{"compound": "Cs3MnH5", "space_group": "I4/mcm, #140", "method": "DFT-HSE06", "calculated widest band gap in the vicinity of the Fermi level [eV]": 3.286, "calculated E_gap (HOMO-LUMO) [eV]": 3.286, "largest on-site spin moment [μB]": 3.789}
{"compound": "Ga4PAs3", "space_group": "Pm, #6", "method": "DFT (LDA)", "calculated widest band gap in the vicinity of the Fermi level [eV]": 0.634, "calculated E_gap (HOMO-LUMO) [eV]": 0.634, "expt.": "Ga4PAs3 (alloy, F-43m): band gap 1.72 eV (film, photoluminescence)"}
{"compound": "Al6NAsSb4", "space_group": "C2, #5", "system": "point defect Te_Sb (site 1 of 4), x_Te = 6.25%", "method": "DFT-HSE06", "calculated widest band gap in the vicinity of the Fermi level [eV]": 0.294, "calculated E_gap (HOMO-LUMO) [eV]": 0.000}
{"compound": "Ga4Al2N5P", "space_group": "R3, #146", "method": "DSH", "calculated widest band gap in the vicinity of the Fermi level [eV]": 3.222, "calculated E_gap (HOMO-LUMO) [eV]": 3.222}
{"compound": "Si7CGe6", "space_group": "R3, #146", "system": "neutral point defect F_i, 28-atom supercell", "method": "r2SCAN0", "remark": "doubtful", "calculated widest band gap in the vicinity of the Fermi level [eV]": 1.251, "M_tot per cell [μB]": 0.000, "largest on-site spin moment [μB]": 0.000}
{"compound": "SrSn2Te3", "space_group": "C2/m, #12", "system": "point defect P_Te (site 1 of 2), site fraction 1/15", "method": "optB88-vdW", "calculated widest band gap in the vicinity of the Fermi level [eV]": 0.660, "calculated E_gap (HOMO-LUMO) [eV]": 0.000}
{"compound": "Na2InRhO4", "space_group": "P2/m, #10", "method": "DFT-HSE06", "calculated widest band gap in the vicinity of the Fermi level [eV]": 3.047, "calculated E_gap (HOMO-LUMO) [eV]": 3.047}
{"compound": "TiCl3", "space_group": "C2/c", "method": "r2SCAN+D3(BJ)-ATM", "calculated widest band gap in the vicinity of the Fermi level [eV]": 2.078, "calculated E_gap (HOMO-LUMO) [eV]": 0.201}